Computed values

| Compound | Symmetry | System | Theory | Remark | E_form [eV/atom] | experiment |
|---|---|---|---|---|---|---|
| Ga₂Rh₂U | Fmmm | - | PBEsol | - | -0.40 | - |
| O₈V₃W | P2/m | - | PBEsol | - | -2.37 | - |
| AgVS2 | P63/mmc | - | MACE-MPA-0 (machine-learned potential) | - | -0.62 | - |
| Se₄Sr₅Te | I4/m | - | SOGGA | - | -1.93 | - |
| Sc2PdSb3 | P-4m2 | - | PET-OMat-S (machine-learned potential) | - | -0.61 | - |
| TaS2 | P42/mnm | - | PBEsol | - | -0.96 | TaS2 (P63/mmc): formation enthalpy = -354 kJ/mol (powder, Kubaschewski's thermochemical tables) |
| Nb₂Se₈VW | Pmm2 | - | r2SCAN+rVV10 | - | -0.86 | - |
| Pd₅ZnZr | P4/mmm | - | PBEsol | - | -0.58 | - |
| LiNaS₂Zn | I4̄m2 | - | SCAN+rVV10 | - | -1.21 | - |
| Ba₂FLiO₂ | R3̄m | - | SevenNet-0 (machine-learned potential) | - | -2.60 | - |
| Cu7Al | Fm-3m | - | r2SCAN+SOC | - | -0.09 | - |
| CuNi₄Sc | F4̄3m | - | PBEsol | - | -0.31 | - |
| AgAlSe₂ | R3m | - | r2SCAN | - | -0.56 | - |
| NiGe2 | I4/mmm | - | SevenNet-0 (machine-learned potential) | - | 0.10 | - |
| PtRu₈ | I4/mmm | - | PBEsol | - | 0.07 | - |
| CuPS₃ | C2/m | C2/m site ordering, fraction of unlike pairs = 43% | r2SCAN | doubtful: it includes the strain energy of another functional's geometry | -0.04 | - |
| Cu₄Hg₅Mn | P4/mmm | - | rSCAN | doubtful: it includes the strain energy of another functional's geometry | 0.16 | - |
| Hg₆NbZr | Amm2 | - | PBEsol | - | -0.04 | - |
| Sr2AuAl | Amm2 | - | HSE06 | - | -0.45 | - |
| MgOPSm | R3̄m | - | PBEsol | - | -1.85 | - |
| AsGeLu₄Se₂ | P2/m | - | vdW-DF-C09 | doubtful: it includes the strain energy of another functional's geometry | -1.55 | - |
| HfTe₅ | Cmcm | - | rVV10 | - | -0.36 | - |
| Hf3GaC | Pm-3m | - | TPSS | - | -0.56 | - |
| GaIr₄La₂Si₃ | P4̄m2 | - | SevenNet-0 (machine-learned potential) | - | -0.99 | - |
| C₆Ca₃Mg | Pm | - | HSE06 | - | -0.06 | - |
| SbTaZr₂ | P4/mmm | - | PET-OMat-S (machine-learned potential) | - | -0.32 | - |
| AuI₄Tl | C2/m | - | HSE06 | doubtful: it includes the strain energy of another functional's geometry | -0.38 | - |
| BeZnTe2 | I-42d | - | r2SCAN | - | -0.51 | - |
| MoPd3Si5 | P3m1 | - | PBEsol | - | -0.17 | - |
| Ca4Mg2As2BiSb | Cm | - | PBEsol+D3 | doubtful: it includes the strain energy of another functional's geometry | -1.00 | - |
| Ta3PtS4Te4 | R3m | - | PBEsol | - | -0.62 | - |
| RhRuTi₆ | I4/mmm | - | r2SCAN | - | -0.43 | - |